When GeSiO4 (P21) is calculated with DFT-LDA, the calculated band gap Eg is 4.4 eV.
When NbPCl (P-6m2) is calculated with optB88-vdW, the calculated band gap Eg is 0.0 eV.
We ran PBE+D3(BJ) on MgZnTe2 (P3m1) (ε_biax = -1.6% in the (0001) plane) and found that its calculated band gap Eg is 1.5 eV.
In the lab, unstrained NaNbO3 (Pbcm) shows a band gap of 3.4 eV (photoconductivity). When NaNbO3 (Amm2) (uniaxial [010] strain of -1%) is calculated with WC, the calculated band gap Eg is 2.0 eV.
Experiment gives AlN (P63mc) a band gap of 6.2 eV (2H, 300 K). When AlN is calculated with RPBE, the calculated band gap Eg is 4.1 eV.
We ran mBJ on SnSi2O6 (C222) and found that its calculated band gap Eg is 5.3 eV.
We ran r2SCAN meta-GGA on Mg2MoB6 (P6/mmm) and found that its calculated band gap Eg is 0.0 eV.
We ran r2SCAN meta-GGA on PbBiSbTe4 (I-4m2) (at 4 GPa) and found that its calculated band gap Eg is 0.0 eV.
We ran HSE06@PBE on tetragonal ZrOS (ε_biax = +1.5% in the (001) plane) and found that its calculated band gap Eg is 2.0 eV.
As measured, MgO (rock salt, Fm-3m) at ambient pressure has a band gap of 7.83 eV. We ran PBE0@PBE on MgO (under 6 GPa pressure) and found that its calculated band gap Eg is 7.7 eV.
In the lab, PbS0.5Se0.5 (alloy, Fm-3m) shows a band gap of 0.33 eV (300 K). When Pb2SSe (P3m1) is calculated with HSE06 hybrid DFT, the calculated band gap Eg is 1.9 eV.
We ran PBE+D3(BJ) on Zr2TiSSe5 (Cm) (uniaxial [010] strain of +1%) and found that its calculated band gap Eg is 0.0 eV.
When W2S3Se (P-3m1) (ε_biax = +2.4% in the (0001) plane) is calculated with vdW-DF-C09, the calculated band gap Eg is 0.6 eV.
We ran r2SCAN meta-GGA on Zr7Nb2 (P-6m2) and found that its calculated band gap Eg is 0.0 eV.
Measurements on TiO2 (anatase, I41/amd) at ambient pressure find a band gap of 3.2 eV. When TiO2 (Pca21) (at 8 GPa) is calculated with PW91, the calculated band gap Eg is 2.2 eV.
In experiments on unstrained ZnGa2Se4 (defect chalcopyrite, I-4), the band gap is 2.2 eV (298 K, approximate). When defect chalcopyrite ZnGa2Se4 (I-4) (sheared by +2.25% between the [110] and [001] axes) is calculated with SCAN, the calculated band gap Eg is 1.9 eV.